Calculated properties

HSE06 hybrid DFT predicts that LiCrTaO4 (space group Imma) has a computed least direct gap of 1.92 eV.
HSE06 hybrid DFT gives SrB2O3F2 (space group P2_1) a computed least direct gap of 9.48 eV, a density of 4.05 g/cm³ and an energy above competing phases of 34 meV/atom.
r2SCAN0 predicts that KTaF6 (space group P312) has a computed least direct gap of 10.19 eV, a density of 3.66 g/cm³ and an energy above competing phases of 14 meV/atom.
r2SCAN+rVV10 predicts that Eu2IF3 (space group P-3m1) has a computed least direct gap of 1.62 eV.
HSE06 hybrid DFT gives Cu2PNS2 (space group Cmc2_1) a computed least direct gap of 2.39 eV.
DFT-LDA gives Fe3Ga2Ge3 (space group P-4n2) a computed least direct gap of 0.26 eV.
HSE06 hybrid DFT predicts that KBiP2S6 (space group P21) has a computed least direct gap of 3.14 eV. In the lab, it shows a band gap of 2.3 eV (powder, 295 K, UV-vis diffuse reflectance).
HSE06 hybrid DFT predicts that CaCdSiS4 (space group I-4) has a computed least direct gap of 4.43 eV.